* Cd₃LaRbSe₅ [P3m1]: r2SCAN+rVV10 density-of-states mass of the electrons 0.20 mₑ, electron mass in the lightest direction 0.16 mₑ, electron mass in the heaviest direction 0.38 mₑ, electrons' distance to the next band at their edge 0.84 eV, density-of-states mass of the holes 1.95 mₑ, hole mass in the lightest direction 0.93 mₑ
* EuGe2-type strontium digermanide: r²SCAN volume 25 Å³/atom; vs observed: volume 25.11 Å³/atom (diffraction)
* ScLiSiAs [P4/nmm]: r²SCAN net moment 0.0 μB/atom
* ZrHg₃F₆ [R3̄]: rev-vdW-DF2 density 7.30 g/cm³
* B₂SO₆ [Ibam], temperature: 300: PET-OMAD, anharmonic (SCPH), static frequency at 300 K, on a structure that the potential relaxed and DFT didn't static frequency of the lowest optical mode at Γ at 300 K by SCPH in a learned potential 52 cm⁻¹
* AlB2-type yttrium diboride: isotropic Eliashberg theory in PBEsol superconducting temperature by isotropic Eliashberg theory 0.4 K
* SnI₂Cl₆ [Imm2]: r²SCAN field gradient Vzz at I 192.28 10²¹ V/m², asymmetry η of the gradient at I 0.05, frequency of ¹²⁷I's highest NQR line 959.1 MHz
* CaAgBr3 [R-3c]: HSE calculated band gap 4.4 eV